Calculated properties

L12-ordered CuAu3, -1.5% uniaxial strain along [111]
functional: EAM (force field)
V/N: 15.3 Å3/atom
experiment: unstrained CuAu3 (Pm-3m): volume 15.76 Å³/atom (diffraction)

tetragonal SnAgAu (P4/nmm)
functional: AM05
V/N: 19.7 Å3/atom

Fe7Ga (I4/mmm), -1.5% biaxial strain in the (110) plane
functional: PBEsol
V/N: 11.1 Å3/atom

rhombohedral InN (R3m)
functional: r2SCAN+D3(BJ)
V/N: 15.5 Å3/atom
experiment: InN (P63mc): volume 15.39 Å³/atom (diffraction)

trigonal TiGe3C4 (P3m1)
functional: rSCAN
V/N: 12.4 Å3/atom

Hf2CS MAX phase
functional: r2SCAN
V/N: 14.9 Å3/atom

L12-ordered CoNi3
functional: HSE06
V/N: 11.1 Å3/atom

rhombohedral Bi4Se3 (R-3m)
functional: r2SCAN+D3(BJ)
V/N: 30.8 Å3/atom